{"formula": "antiperovskite BiCa3N", "xc": "DFT-LDA", "remark": "without LO-TO splitting", "maximum zone-center phonon frequency (no LO-TO splitting) [cm⁻¹]": 320}
{"formula": "wurtzite CdS", "sg": "P63mc", "experiment": "CdS (F-43m): highest zone-centre phonon 246 cm⁻¹ (film, 4.1 nm, 100 K, in situ resonant Raman)", "xc": "DFT (PBEsol)", "remark": "without LO-TO splitting", "maximum zone-center phonon frequency (no LO-TO splitting) [cm⁻¹]": 298}
{"formula": "ordered In0.25Ga0.75Se0.75S0.25", "sg": "P3m1, #156", "xc": "PBE+D3(BJ)", "remark": "without LO-TO splitting", "maximum zone-center phonon frequency (no LO-TO splitting) [cm⁻¹]": 302}
{"formula": "ordered GaTe0.25Se0.5S0.25", "sg": "P3m1, #156", "case": "-4.5% biaxial strain in the (0001) plane", "xc": "PBE+D3(BJ)", "remark": "without LO-TO splitting", "maximum zone-center phonon frequency (no LO-TO splitting) [cm⁻¹]": 348}
{"formula": "AuCd", "sg": "Pm-3m, #221", "case": "on the lattice of AuZn", "xc": "PET-OMat-S (machine-learned potential)", "remark": "without LO-TO splitting", "maximum zone-center phonon frequency (no LO-TO splitting) [cm⁻¹]": 180}
{"formula": "ordered Cd0.5Zn0.5Sc2O4", "sg": "F-43m, #216", "xc": "MACE-MPA-0+D3(BJ) (machine-learned potential)", "remark": "without LO-TO splitting", "maximum zone-center phonon frequency (no LO-TO splitting) [cm⁻¹]": 641}
{"formula": "ordered Sn0.5Si0.5O2", "sg": "Pmn21, #31", "case": "+1.5% biaxial strain in the (100) plane", "xc": "DFT (PBEsol)", "remark": "without LO-TO splitting", "maximum zone-center phonon frequency (no LO-TO splitting) [cm⁻¹]": 828}
{"formula": "ordered CsSn0.5Ge0.5Cl3", "sg": "P4/mmm, #123", "xc": "PET-MAD-S 1.6 (machine-learned potential)", "remark": "without LO-TO splitting", "maximum zone-center phonon frequency (no LO-TO splitting) [cm⁻¹]": 236}
{"formula": "Ba2CaWO6", "sg": "I4/m", "experiment": "highest zone-centre phonon 834 cm⁻¹ (powder, Raman)", "xc": "DFT (PBE)", "remark": "without LO-TO splitting", "maximum zone-center phonon frequency (no LO-TO splitting) [cm⁻¹]": 788}
{"formula": "ordered W0.5Mo0.5O3", "sg": "P6/mmm, #191", "xc": "PET-OMat-S (machine-learned potential)", "remark": "without LO-TO splitting", "maximum zone-center phonon frequency (no LO-TO splitting) [cm⁻¹]": 978}
{"formula": "ordered Ga0.5Al0.5As0.5Sb0.5", "sg": "P3m1, #156", "case": "+1.6% uniaxial strain along [0001]", "xc": "r2SCAN meta-GGA", "remark": "without LO-TO splitting", "maximum zone-center phonon frequency (no LO-TO splitting) [cm⁻¹]": 323}
{"formula": "GeSi2", "sg": "C2/m, #12", "case": "+3% biaxial strain in the (001) plane, other dimensions held", "xc": "DFT (PBEsol)", "remark": "without LO-TO splitting", "maximum zone-center phonon frequency (no LO-TO splitting) [cm⁻¹]": 464}